Calculated properties

Formula & Space group & Case & measured & Method & Remark & Result \\
\hline
As$_2$BePb & R3m, No. 160 & - & - & PBE+D3 & - & DOS at E$_F$ 0.110 states/eV per atom \\
Hf2CS MAX phase & P63/mmc & - & - & r²SCAN+rVV10 & doubtful: it includes the strain energy of another functional's geometry & E$_{form}$ -1.59 eV per atom \\
SrGa2TiO6 & R32 & on the lattice of SrAl2TiO6 & - & LAK & - & m$_e$* 1.16 m_e \\
CHfN$_2$Zr$_2$ & C2, No. 5 & - & - & r2SCAN & - & D(E) averaged from about 0.4 eV below to about 0.4 eV above E$_F$ 0.263 states/eV per atom \\
MoO$_6$W & P2$_1$, No. 4 & biaxial ε$_∥$ = +1%, (001) plane & - & PBEsol & doubtful & m$_e$* 0.41 m_e \\
CsMo$_2$O$_8$Sc & P$\bar{3}$m1, No. 164 & -0.5% uniaxial strain parallel to [1$\bar{1}$00] & - & r2SCAN & - & volume per atom 19.8 Å^3/atom \\
SnSSe & P3m1 & +1.6% biaxial strain in the (0001) plane & - & LDA (VWN) & - & m$_e$* 0.29 m_e \\
CoMg$_3$O$_4$ & Pm, No. 6 & - & - & PBEsol & - & m$_e$* 0.40 m_e \\
PbGe3S4 & Cm & - & - & PBEsol & - & m$_e$* 0.22 m_e \\
19H-CSi & - & biaxial ε$_∥$ = +1%, (10$\bar{1}$0) plane & unstrained CSi (3C, F-43m): smallest direct gap 5.8 eV (X5v-X1c critical point transition, assigned with band calculation, reflectivity) & r2SCAN & - & calculated minimum direct band gap 3.504 eV \\
cubic CTa & - & - & - & PET-OMat-S (machine-learned potential) & without LO-TO splitting & highest phonon wavenumber at q = 0 (without LO–TO splitting) 518 1/cm \\
As$_3$Ga$_5$InP$_3$ & P3m1, No. 156 & external pressure of 4.5 GPa & - & PBE & - & lattice constant a 3.950 Å; unit-cell parameter c 19.38 Å; crystallographic density D$_x$ 4.952 g/cm³; average distance from each atom to its closest neighbor 2.384 Å; distance from arsenic to the closest atom in its first coordination shell 2.426 Å; distance from arsenic to the furthest atom in its first coordination sphere 2.606 Å \\
ZrHf4N5 & R-3m & - & - & PBE & - & crystallographic density D$_x$ 12.36 g/cm³; average distance from each atom to its closest neighbor 2.261 Å; lattice constant a 3.215 Å; unit-cell parameter c 39.41 Å; average distance from the Hf site to its 6 nearest neighbors 2.264 Å \\
CoCu2 & I4/mmm & - & - & PBE & - & net magnetization 0.54 Bohr magnetons per atom \\
W2SSe2Te & P3m1 & P3m1 order with 5% unlike pairs & - & r²SCAN+D3(BJ) & - & E$_{form}$ -0.53 eV per atom \\
NbSi$_4$Ti$_3$ & Pmmm, No. 47 & biaxial ε$_∥$ = +0.75%, (100) plane & - & PET-MAD-S 1.6 (machine-learned potential) & - & volume per atom 14.9 Å^3/atom \\
B$_6$Ba & Pm$\bar{3}$m, No. 221 & - & volume 11.11 Å³/atom (diffraction) & PBEsol & - & volume per atom 10.9 Å^3/atom \\
ZrTiSi2 & Cmmm & - & - & r2SCAN & - & E$_{form}$ -0.50 eV per atom \\
GeO$_3$Pb & Cm, No. 8 & uniaxially strained by +2% along [100], zero transverse strain & - & PET-OMAD-S (machine-learned potential) & - & strain energy per atom 0.550 meV per atom; longitudinal stress in uniaxial tension (+) or compression (−) 0.594 GPa \\
CaB2CrO6 & R-3 & - & - & PBE & - & D(E) averaged from about 0.2 eV below to about 0.2 eV above E$_F$ 0.457 states/eV per atom; spin polarization P close to the Fermi level 100 %; maximum local spin moment 2.071 μ_B \\
BaO$_6$SnTi$_2$ & P4/mmm, No. 123 & - & - & MACE-MPA-0 (machine-learned potential) & without LO-TO splitting & highest phonon wavenumber at q = 0 (without LO–TO splitting) 648 1/cm \\
I$_4$PbSn & - & two-dimensional (2D) nanosheet & - & HSE06@PBE & - & calculated band gap E$_g$ 2.76 eV \\
Ge$_2$S$_2$SeTe & - & two-dimensional (2D) nanosheet & - & MS2 & doubtful & work function φ 5.34 eV \\
Zn3PAs & Cmme & - & - & r2SCAN & - & crystallographic density D$_x$ 5.280 g/cm³; average distance from each atom to its closest neighbor 2.464 Å; lattice constant a 8.024 Å; lattice constant b 8.216 Å; unit-cell parameter c 5.764 Å; average distance from the Zn site to its first coordination shell 2.586 Å \\